Computed values

Task: estimate the DFT (r2SCAN) result for BaPt2As [I-42d] (at 1 GPa).
Answer: cell volume per atom 27.3 Å^3/atom

Task: estimate the DFT (LDA) result for Zr4SiC2P [P-6m2].
Answer: ΔEf -1.04 eV/atom

Q: What does DFT (r2SCAN) give for fcc Cu (ε_[001] = -2%, uniaxial)?
A: The ρ is 9.249 g/cm^3, the mean nearest-neighbor separation is 2.515 angstrom, the distance from copper to the closest atom in its first coordination shell is 2.515 angstrom, the maximum distance from Cu to its first-shell neighbors is 2.552 angstrom and the mean transverse strain ε_trans is 0.920 %.
As measured, unstrained Cu (fcc, Fm-3m) has a density of 8.93 g/cm³.

Q: What does DFT (r2SCAN) give for NbMoSi [Ima2]?
A: The electron-phonon coupling parameter is 0.684 and the electron mean free path λ (300 K) is 2.808 nm.

Q: What does DFT-PBEsol give for Ge4SiC3 [P3m1]?
A: The lowest q = 0 optical phonon frequency ν_opt (minus sign if imaginary) is 45.81 cm⁻¹.

Q: What does DFT (LDA) give for FeCd2 [Cmcm]?
A: The calculated band gap Eg is 0.00 eV.

Task: estimate the DFT-PBEsol result for BeO [Pm-3n] (P = 5 GPa).
Answer: cell volume per atom 8.2 Å^3/atom
As measured, BeO (P63mc) at ambient pressure has a volume of 6.90 Å³/atom (diffraction).

Task: estimate the DFT (r2SCAN) result for TiIrRhPt [Pmmm] (ε_[100] = -3%, uniaxial).
Answer: maximum distance from Pt to its first-shell neighbors 2.773 angstrom and mean transverse strain ε_trans 1.032 %

Q: What does DFT-PBEsol give for brownmillerite Sr2In2O5 (+2.4% (100) biaxial strain)?
A: The lowest q = 0 optical phonon frequency ν_opt (minus sign if imaginary) is 74.06 cm⁻¹.

Q: What does DFT (LDA) give for W2IrCu [Fmmm]?
A: The density of states N(E) averaged over approximately EF ± 0.4 eV is 0.917 states/eV per atom.

Task: estimate the DFT (r2SCAN) result for Ac4N2O3 [C2/m].
Answer: cell volume per atom 21.7 Å^3/atom

Task: estimate the DFT-PBEsol result for Ta4NbMo7 [I4/mmm].
Answer: ΔEf -0.17 eV/atom

Q: What does r2SCAN+rVV10 give for Al3AsSb2 [I-4m2] (+3% uniaxial strain along [001], other dimensions held)?
A: The calculated band gap Eg is 1.20 eV.

Task: estimate the RPA@r2SCAN result for Ta7NbPt4 [I4mm].
Answer: ΔEf -0.43 eV/atom

Q: What does DFT (r2SCAN) give for TiSn3S6Se2 [R-3m]?
A: The a-axis lattice constant is 7.536 angstrom, the cell length c is 17.45 angstrom, the ρ is 4.379 g/cm^3 and the mean nearest-neighbor separation is 2.535 angstrom.

Q: What does PET-MAD-S 1.6 (machine-learned potential) give for MgZrNi2 [Fm-3m]?
A: The lowest q = 0 optical phonon frequency ν_opt (minus sign if imaginary) is 99.19 cm⁻¹.